1. Rb2TlAlF6 in F-43m: DD-r²SCANH with spin-orbit coupling theoretical bandgap energy 8.94 eV
2. La3Sb2Te in Immm, orthorhombic: DFT (r2SCAN) theoretical bandgap energy 0.00 eV
3. Ti4FeSiSb2 in I4/mcm, tetragonal: DFT-PBE theoretical bandgap energy 0.00 eV
4. Ca2AgBiS4 in Fmmm: hybrid DFT (HSE06) theoretical bandgap energy 1.66 eV
5. NiI in F-43m, cubic: r²SCAN+rVV10 theoretical bandgap energy 0.00 eV
6. SbF3 in P6_3, hexagonal: hybrid DFT (HSE06) theoretical bandgap energy 5.78 eV [experiment: SbF3 (Ama2): optical gap = 4.3 eV (UV-vis-NIR absorption edge)]
7. GdMo2SiC in Cmcm, orthorhombic: DFT (r2SCAN) theoretical bandgap energy 0.00 eV
8. CaCuScS3 in P21/m: HSEsol theoretical bandgap energy 2.28 eV